DFT results

Crystal, Space group, Case, Method, Remark, Calculated energy band gap [eV], experiment
Zr-Ir-Cu-Al compound ZrIrCuAl, No. 216, "(110) slab, film thickness 8.9 Å", hybrid DFT (HSE06), -, 0.00, -
cesium platinum fluoride (CsPtF₆), No. 166, "(112̄0) slab, film thickness 12.0 Å", DFT (r2SCAN), -, 0.00, -
CdZn₂S₂Te, No. 156, "(112̄0) slab, film thickness 4.1 Å", HISS, -, 3.65, -
Sr-Ag-In compound SrAg₅In, No. 119, -, HSEsol, -, 0.00, -
Hf2Te3Se5, Pm, -, r²SCAN-L, -, 0.00, -
Nb₂Mo₂S₇Se, No. 8, -, OFR2, -, 0.00, -
Pt-Au-Ag compound PtAu₄Ag₄, No. 139, "(110) slab, film thickness 12.1 Å", hybrid DFT (HSE06), -, 0.00, -
CuAgZnSiS4, Pc, -, hybrid DFT (HSE06), -, 2.60, -
In2B2PAs3, Cm, -, SCAN+rVV10, doubtful: the gap is so narrow that the bands may be crossed or inverted, 0.04, -
rhodium silicide (Rh₃Si), No. 140, "(101) slab, film thickness 8.6 Å", MS1, -, 0.00, -
SiO₂ (silicon dioxide), -, "(101̄1) slab, approximately 14 Å thick, with S on the outermost O sites", N12, -, 1.29, -
CuAsO₂, No. 2, "free-standing 2D crystal, 3-layer", sX-LDA, -, 2.72, -
Ta2WS5Se, Cm, -, OFR2, -, 0.00, -
scandium zirconium nitride (ScZr₄N₄), No. 87, "(001) slab, film thickness 9.1 Å", DFT (r2SCAN), -, 0.00, -
magnesium hafnium arsenide (MgHfAs₂), No. 166, "(112̄0) slab, film thickness 7.6 Å", DFT (LDA), -, 0.23, -
Cd₂HgS₂Se, No. 44, "(010) slab, film thickness 6.3 Å", HSEsol, -, 2.00, -
La-Y-Ag-Cu compound LaYAgCu, No. 99, "(110) slab, film thickness 10.0 Å", hybrid DFT (HSE06), -, 0.00, -
Ti2VMoC4, R3m, "(11-20) surface, 6.0 Å film", HSE12s, -, 0.00, -
Fe-Co-Al compound Fe₄CoAl₂, No. 166, "(0001) slab, film thickness 11.5 Å", DFT (PBEsol), -, 0.00, -
Ga₅NP₃As, No. 160, "(112̄0) slab, film thickness 5.6 Å", DFT (PBEsol), -, 0.39, -
Sc-Zn-Ga compound Sc₃Zn₂Ga, No. 123, "(110) slab, film thickness 7.0 Å", hybrid DFT (HSE06), -, 0.00, -
H₂V₂O₅, No. 12, "(100) slab, film thickness 17.9 Å", hybrid DFT (HSE06), doubtful: the result may owe much to the strain of another method's geometry, 0.00, "H2V2O5 (C2/m): optical gap = 1.2 eV (nanostructure, absorption onset from reflectance)"
Ge2C, I41/amd, "(110) surface, 11.0 Å film", hybrid DFT (HSE06), -, 0.00, -
Ca-Mg-Al compound Ca₅Mg₄Al, No. 123, "(110) slab, film thickness 8.2 Å", DFT (LDA), -, 0.00, -